DFT results

B1 SrSe, +1.2% axial strain in the [001] direction by SevenNet-0 (machine-learned potential) → volume 31.5 Å³ per atom [measured: unstrained SrSe (Fm-3m): volume 30.23 Å³/atom (diffraction)]
CuBiBr2I2 (#10), under 3 GPa by PET-OMAD-S+D3(BJ) (machine-learned potential) → volume 26.7 Å³ per atom
SrHfMn2Ga10 (#47), +2.4% isotropic strain within the (001) plane by DFT (r2SCAN) → computed band gap 0.00 eV
wurtzite CdSe (P63mc) by AM05 → energy of formation -0.59 eV per atom [measured: formation enthalpy -146.2 kJ/mol (α, 298.15 K, vapour pressure)]
ZnSnPAs (#25), +1% axial strain in the [010] direction by revPBE+D3(BJ) → energy relative to the unstrained cell 0.696 meV/atom, uniaxial stress, positive in tension 0.965 GPa
Pt2SSe3 (#2) by PBE+D3(BJ) → energy of formation -0.39 eV per atom
KNaZn2F6 (Fm-3m), +1.5% uniaxial strain along [001] by DFT (PBE) → mean electron mass 0.45 electron masses
GeSiO4 (#65), under +4.5% shear between [001] and [010] by DFT (r2SCAN) → energy relative to the unstrained cell 9.306 meV/atom, shear stress 7.769 GPa
SrTiO3 (#221), cell parameters taken from SrZrO3 by DFT (PBE) (remark: doubtful) → hole mass (harmonic mean over directions) 1.335 m_e
As2S3 (#2), -0.75% axial strain in the [100] direction by PBE+D3(BJ) → lattice constant a 5.764 Å, lattice constant b 8.560 Å, lattice constant c 9.956 Å, density 3.470 g/cm³, mean distance to the nearest neighbour 2.282 Å, shortest distance from S to its first shell of neighbours 2.273 Å [measured: As2S3 (P-1): a = 5.758, b = 8.717, c = 10.268 Å (single crystal, single-crystal X-ray diffraction, on the paper's own axes); unstrained As2S3 (orpiment, P21/c): density 3.52 g/cm³ (calculated from unit cell, X-ray)]
MgZnO2 (#123), +3% biaxial strain parallel to (001), zero out-of-plane strain by PET-OMat-S+D3(BJ) (machine-learned potential) (remark: without LO-TO splitting) → top optical phonon 499 cm⁻¹
CuGaSi (#129), -3% isotropic strain within the (001) plane by DFT (LDA) (remark: doubtful) → energy relative to the unstrained cell 5.884 meV/atom
SnGeO4 (Cmmm), -1% biaxial strain in the (001) plane by CHGNet 0.3.0 (machine-learned potential) → lowest optical phonon at the zone centre (negative if imaginary) 68.91 cm⁻¹
WMo2 (#69), uniaxial strain ∥ [001]: +2%, transverse dimensions constant by DFT (PBEsol) → density of states within about 0.2 eV of the Fermi level 0.547 states/eV per atom, mean Fermi velocity 7.672 10⁵ m/s, uniaxial stress, positive in tension 8.807 GPa
PbZnSSe (#187) by DFT (LDA) (remark: doubtful) → density of states within about 0.2 eV of the Fermi level 0.288 states/eV per atom
Cs2PbSnI6 (#83), -2% isotropic strain within the (001) plane by DFT (PBEsol) → lattice constant a 8.389 Å, lattice constant c 6.379 Å, density 5.005 g/cm³, mean distance to the nearest neighbour 3.243 Å, shortest distance from Cs to its first shell of neighbours 3.825 Å, longest distance from Cs to its first shell of neighbours 4.194 Å
rutile RuO2 by WC → volume 10.4 Å³ per atom [measured: volume 10.46 Å³/atom (diffraction)]
Pt3CoGeSi3 (Pm), -1% biaxial strain in the (001) plane by DFT (PBEsol) → volume 14.2 Å³ per atom
Ge3Si3N8 (R3) by DFT (PBE) → computed band gap 2.84 eV
ZrTi3S8 (#21) by DFT (r2SCAN) → lattice constant a 6.919 Å, lattice constant b 10.55 Å, lattice constant c 6.927 Å, density 3.226 g/cm³, mean distance to the nearest neighbour 2.414 Å, shortest distance from Zr to its first shell of neighbours 2.517 Å
NiSBr, ultrathin sheet, uniaxial Δa/a0 = +1.5%, with a the shortest lattice vector by DFT (LDA) → transverse strain in the plane -0.452 %
CuS (#216) by DFT (r2SCAN) → density of states within about 0.2 eV of the Fermi level 0.800 states/eV per atom, mean Fermi velocity 5.019 10⁵ m/s
CuNiVO4 (#63) by DFT (r2SCAN) → largest spin moment on one atom 1.650 μB
wurtz-stannite Li2CdSnS4, +1.2% isotropic strain within the (001) plane by DFT (r2SCAN) → volume 23.2 Å³ per atom [measured: unstrained Li2CdSnS4 (Pmn21): volume 22.48 Å³/atom (296 K, diffraction)]